DFT results

ZrMo<sub>2</sub>N<sub>3</sub> in Cmc2<sub>1</sub>; rSCAN; electronic DOS in a window of about ±0.4 eV centered on the Fermi energy 0.287 states/eV per atom
CoPdNi in P3m1, (11-20) surface, 5.3 Å film; PBE; electronic DOS in a window of about ±0.2 eV centered on the Fermi energy 1.251 states/eV per atom; spin polarization near E<sub>F</sub> -77.78 %; largest local spin magnetic moment μ<sub>spin</sub> 2.004 μ_B
rutile (TiO<sub>2</sub>), (100)-oriented surface, 7.0 Å thick film; PBE; EA 5.72 eV; vs observed: TiO2 (rutile, P42/mnm): electron affinity = 3.9 eV (approximate)
Cs2SiF6 in Fm-3m; LAK; enthalpy of formation -3.45 eV/atom; vs observed: formation enthalpy = -2801 kJ/mol (298 K)
rutile VO<sub>2</sub> (100) surface in P4<sub>2</sub>/mnm, 4.5 Å thick film; PBEsol; ⟨d<sub>NN</sub>⟩ 1.786 Å; geometric slab thickness excluding atomic radii 4.138 Å; shortest nearest-neighbor distance 1.783 Å
MgCd<sub>2</sub>Zn<sub>3</sub>O<sub>6</sub> (10-10) surface in P31m, 15.3 Å thick film; r2SCAN+D4 (remark: doubtful: it includes the strain energy of another functional's geometry); γ<sub>surf</sub> 1.06 J/m²
wurtzite ZnS in P6<sub>3</sub>mc, neutral vacancy on the S sublattice, in the zinc-rich limit, using a cell of 36 atoms; PBE (remark: doubtful: it includes the strain energy of another functional's geometry); E<sub>form</sub> 1.53 eV
In5AlN6 in P3m1, neutral Al-on-In antisite (site 5 of 5), 36-atom cell; HSE06; computed widest DOS gap near the Fermi level E<sub>F</sub> 1.084 eV; computed energy of the lowest unoccupied state relative to the highest occupied state 1.084 eV
PtTe in R-3m, sheet, 1 layer; r2SCAN+rVV10; ⟨d<sub>NN</sub>⟩ 2.599 Å; thickness excluding van der Waals radii 4.027 Å; a 3.934 Å
CuO in P4<sub>2</sub>/mmc, substitutional N on the O site, 6.25% N doping; LDA; electronic DOS in a window of about ±0.4 eV centered on the Fermi energy 0.534 states/eV per atom
ordered Ga<sub>0.75</sub>Al<sub>0.25</sub>N (11-20) surface in P3m1, 6.4 Å thick film; HSE06@PBE; EA 3.59 eV
In2GaP3 in P3m1, (11-20) surface, 8.1 Å film; optB88-vdW; computed lowest direct bandgap 1.594 eV
Tl4BrCl3 in Pm-3m; MACE-MPA-0 (machine-learned potential); excess enthalpy over a mechanical mixture of Fm-3m TlBr and Fm-3m TlCl 4.468 meV/atom
HgTe in F-43m; PBEsol+D3(BJ); Hill-averaged shear modulus G<sub>H</sub> 13.45 GPa; Young's modulus E in the Hill approximation 36.88 GPa; single-crystal elastic constant C11 57.29 GPa; single-crystal elastic constant C12 42.82 GPa; single-crystal elastic constant C44 20.35 GPa; ν (Hill average) 0.371; vs observed: shear modulus = 14.6 GPa (290 K, Hill average from single-crystal stiffnesses), Young's modulus = 39.4 GPa (290 K, Hill average from single-crystal stiffnesses), C11 = 54.8 GPa (zincblende, 290 K), C12 = 41.5 GPa, C44 = 20.4 GPa (single crystal, 290 K), Poisson's ratio = 0.35 (290 K, Hill average from single-crystal stiffnesses)
rock salt TaC (001) surface, 11.1 Å thick film; revPBE (remark: doubtful: it includes the strain energy of another functional's geometry); γ<sub>surf</sub> 1.51 J/m²; vs observed: TaC (phase not stated): mean surface energy = 1.29 J/m² (1373 K)
KRbHfCl<sub>6</sub> in F-43m; PBEsol (remark: doubtful); hole eff. mass (directional harmonic avg.) 1.436 mₑ
BaHCl, (100) slab, t ≈ 9 Å, outermost Ba atoms replaced with Pb; r2SCAN; computed bandgap 2.57 eV
ZnTe (10-10) surface in P6<sub>3</sub>mc, 11.1 Å thick film; MACE-MPA-0 (machine-learned potential); γ<sub>surf</sub> 0.29 J/m²; vs observed: ZnTe (F-43m): surface energy = 0.56 J/m² ((110) face, fracture energy, fracture experiments)
CoCuSi<sub>4</sub> in R-3m, substitutional Pd on the Cu site, 1 of 4 replaced; PBE; electronic DOS in a window of about ±0.4 eV centered on the Fermi energy 0.288 states/eV per atom
AgCu<sub>2</sub> in P-3m1, substitutional Cd on the Ag site, 1 of 9 replaced; r2SCAN (remark: doubtful); electronic DOS in a window of about ±0.4 eV centered on the Fermi energy 0.296 states/eV per atom
Bi<sub>3</sub>Se<sub>4</sub> in R-3m; PBE+D3(BJ); enthalpy of formation -0.33 eV/atom; vs observed: formation enthalpy = -204.5 kJ/mol (powder, 298 K, EMF of concentration cells)
ordered AlAs<sub>0.5</sub>Sb<sub>0.5</sub> (11-20) surface in R3m, 6.3 Å thick film; HSE06; ionization potential (IP) 5.49 eV
α-TiCl<sub>3</sub>; LDA; electronic DOS in a window of about ±0.2 eV centered on the Fermi energy 0.675 states/eV per atom; spin polarization near E<sub>F</sub> 95.48 %; largest local spin magnetic moment μ<sub>spin</sub> 0.845 μ_B
Pt6TiSi2 in P3, As substituting for Si (site 1 of 2), 1 in 6; PBEsol; electronic DOS in a window of about ±0.4 eV centered on the Fermi energy 0.282 states/eV per atom
L-SbOF in Pnma, S substituting for F, 1 in 8; PBE+D3(BJ); a 8.857 Å; b lattice parameter 4.113 Å; c-axis length 5.609 Å; mean distance between the dopant and the closest atom 2.470 Å; relative change in mean atomic volume 3.605 %
HfTiSi2 in Pmn21, (100) surface, 5.5 Å film; r2SCAN; work function φ 3.96 eV
ZrTe<sub>2</sub> in P-3m1, 2D sheet, 1-layer; PW91; electronic DOS in a window of about ±0.2 eV centered on the Fermi energy 0.329 states/eV per atom
CaHCl (11-20) surface in P6<sub>3</sub>/mmc, 7.7 Å thick film; PW91; EA 1.38 eV
HfZrN in Pmn2<sub>1</sub>, neutral vacancy on the Hf sublattice, 24-atom simulation cell, with respect to the elemental phases; PBEsol; E<sub>form</sub> 4.15 eV
Mo4S3Se3Te2 in P3m1, neutral Se-on-S antisite (site 1 of 3), 36-atom cell, from the pure elements; LDA (remark: doubtful: it includes the strain energy of another functional's geometry); E<sub>form</sub> 0.50 eV
FeCoNi, (001) film, about 12 Å thick (on the ordered crystal's own axes); PBE; computed bandgap 0.00 eV
ordered In<sub>0.8</sub>Al<sub>0.2</sub>Sb (11-20) surface in R3m, 4.6 Å thick film; PBEsol; computed bandgap 1.11 eV